Compound & Symmetry & Theory & Remark & Enthalpy of formation [eV per atom] & experiment \\
\hline
Ta$_{2}$WNbMo$_{2}$C$_{3}$N$_{3}$ & Cm & r2SCAN meta-GGA & - & -0.62 & - \\
NiPt$_{5}$GeSi$_{5}$ & Pm & SevenNet-0 (machine-learned potential) & - & -0.52 & - \\
zinc-blende beryllium telluride & - & LAK & doubtful: it includes the strain energy of another functional's geometry & -0.36 & - \\
wurtzite MgTe & P63mc & r²SCAN+D4 & - & -1.06 & formation enthalpy -208 kJ/mol (powder, tabulated experimental enthalpy) \\
Al$_{2}$B$_{3}$N$_{2}$P$_{3}$ & Cm & MACE-MPA-0 (machine-learned potential) & - & -0.37 & - \\
RuIrSi4 & R-3m & DFT (PBE) & - & -0.37 & - \\
Pb4Sn2SeSTe4 & Cm & PET-OMat-S (machine-learned potential) & - & -0.40 & - \\
rock-salt scandium mononitride & - & DFT-LDA & - & -2.30 & formation enthalpy -284.5 kJ/mol (single crystal, 298 K) \\